DFT results

When ZnO (P63mc) is measured, the highest zone-centre phonon is 551.7 cm⁻¹ (single crystal, 10 K, inelastic neutron scattering).
Task: estimate the DFT-PBEsol result for zincite (ZnO) (remark: without LO-TO splitting).
Answer: highest Γ-point phonon frequency 530 cm^-1

Q: What does DFT (LDA) give for Al$_4$CuTi (space group I4/mmm)?
A: The lowest zone-center optical phonon frequency (negative if imaginary) is 23.50 cm^-1.